DFT results

Within DFT (PBEsol), ReHfSe4 (Cmmm) is found to have a volume of 22.9 Å^3/atom.

In the lab, Sc2O3 (Ia-3) shows a volume of 11.92 Å³/atom (diffraction). scandium sesquioxide (Sc2O3) (R-3c, No. 167) was studied in CHGNet 0.3.0 (machine-learned potential), where its volume equals 11.9 Å^3/atom.

Within r2SCAN meta-GGA, Ni2GeS4 (Fd-3m, No. 227) ((001)-plane biaxial strain: +3%) is found to have a volume of 16.9 Å^3/atom.

PdNbTa (P4/nmm, No. 129) ((001)-plane biaxial strain: -1.5%) was studied in r2SCAN meta-GGA, where its volume equals 16.7 Å^3/atom.